{"compound": "CoCuAg₈", "space_group": "Cmmm, orthorhombic", "method": "HSEsol", "remark": "not the ground state", "volume per atom [A^3/atom]": 15.9}
{"compound": "IrPtCu", "space_group": "P4/nmm, tetragonal", "method": "HSE", "E_form [eV/atom]": -0.08}
{"compound": "Pd₃In", "space_group": "Pm-3m, cubic", "system": "+1.5% biaxial strain in the (111) plane", "method": "LDA", "volume per atom [A^3/atom]": 15.4}
{"compound": "InGa₃P₃As", "space_group": "R3m, rhombohedral", "method": "PET-OMAD-S (machine-learned potential)", "remark": "without LO-TO splitting", "ω_max(Γ) [1/cm]": 360}
{"compound": "TlIn3H4S4", "space_group": "P1", "method": "HSE06+D3(BJ)", "calculated band gap [eV]": 2.21}
{"compound": "GaAsSe₄", "space_group": "P-42c, tetragonal", "method": "PET-OMat-S+D3(BJ) (machine-learned potential)", "volume per atom [A^3/atom]": 28.3}
{"compound": "Pd₄Ni", "space_group": "I4/mmm, tetragonal", "method": "MEAM (force field)", "elastic modulus C44 [GPa]": 76.79, "Voigt-Reuss-Hill Poisson ratio ν_VRH": 0.368, "longitudinal sound velocity vl (polycrystalline) [km s⁻¹]": 4.826, "aggregate shear-wave velocity VS [km s⁻¹]": 2.205, "ΘD (elastic) [K]": 306.5}
{"compound": "HfTiSe4", "space_group": "P2/m", "system": "-2% biaxial strain in the (100) plane", "method": "r²SCAN", "D(E) averaged from about 0.2 eV below to about 0.2 eV above EF [states/eV per atom]": 0.131}
{"compound": "Na₂TiTeO₆", "space_group": "R3, rhombohedral", "method": "QSGW", "calculated band gap [eV]": 6.37}
{"compound": "MoPt2-type VPt₂", "method": "HSE", "E_form [eV/atom]": -0.65, "experimental value": "formation enthalpy = -111.6 kJ/mol (direct synthesis calorimetry at 1473 K)"}
{"compound": "La₂Al₂TeSe₃", "space_group": "Pm, monoclinic", "method": "HSE", "E_form [eV/atom]": -1.49}
{"compound": "MoFe₃Si₂", "space_group": "P4/mmm, tetragonal", "system": "+1.6% uniaxial strain along [001]", "method": "r²SCAN", "remark": "without LO-TO splitting", "ω_max(Γ) [1/cm]": 454}